How well do first-principles methods describe PbTiO3 (P4mm)?

Highest zone-center phonon (calculated without LO-TO splitting). Experiment gives 794 cm⁻¹ (tetragonal, single crystal, A1(LO3) mode, Raman) and 626.8 cm⁻¹ (tetragonal perovskite, ceramic, 300 K, unpolarised Raman). Calculations give 647.4 cm⁻¹ with PBEsol, 614.5 cm⁻¹ with LDA and 570.8 cm⁻¹ with vdW-DF-C09.

Young's modulus. Measurements give 81 GPa (298 K). Calculations give 120.7 GPa with PBEsol.

Debye temperature. In the lab it is 337 K (polycrystal, calorimetric, specific heat). Calculations give 347.5 K with PBEsol.

C11. Measurements give 235 GPa (perovskite, 300 K, Brillouin scattering) and 237 GPa (tetragonal). Calculations give 253.4 GPa with PBEsol.

Formation energy. Measurements give -1145.2 kJ/mol, or -2.3738 eV/atom (formation enthalpy, tetragonal, 298 K), -1198.7 kJ/mol, or -2.4847 eV/atom (formation enthalpy, macedonite, 298.15 K), -1194 kJ/mol, or -2.476 eV/atom (formation enthalpy, 298 K, Kubaschewski's thermochemical tables) and -1195 kJ/mol, or -2.4765 eV/atom (formation enthalpy, 298 K). Calculations give -2.619 eV/atom with LDA, -2.556 eV/atom with rVV10, -2.484 eV/atom with MS2, -2.442 eV/atom with vdW-DF-cx and -2.392 eV/atom with PBEsol.

C12. In the lab it is 101 GPa (Brillouin scattering) and 97 GPa (perovskite, 300 K, Brillouin scattering). Calculations give 107.5 GPa with PBEsol.

C13. Measurements give 70 GPa (tetragonal), 77 GPa (single crystal, Brillouin scattering) and 99 GPa (single crystal, Brillouin scattering). Calculations give 77.77 GPa with PBEsol.

Volume. In the lab it is 12.66 Å³/atom (90 K, diffraction), 12.62 Å³/atom (298 K, diffraction), 12.67 Å³/atom (158 K, diffraction) and 12.63 Å³/atom (diffraction). Calculations give 12.63 Å³/atom with PET-OMAD-S (machine-learned potential), 12.9 Å³/atom with r2SCAN, 12.25 Å³/atom with MS2, 12.83 Å³/atom with SevenNet-0+D3(BJ) (machine-learned potential), 12.53 Å³/atom with PBEsol, 12.04 Å³/atom with LDA, 12.96 Å³/atom with MACE-MPA-0+D3(BJ) (machine-learned potential), 13.49 Å³/atom with rVV10, 12.34 Å³/atom with vdW-DF-cx, 12.3 Å³/atom with WC, 12.97 Å³/atom with optB88-vdW, 13.04 Å³/atom with r2SCAN+SOC and 12.25 Å³/atom with vdW-DF-C09.

Static dielectric constant. Measurements give 200 (ceramic, approximate) and 190 (298 K). Calculations give 143.6 with LDA.

Poisson's ratio. In the lab it is 0.2 (perovskite, ceramic, approximate). Calculations give 0.261 with PBEsol.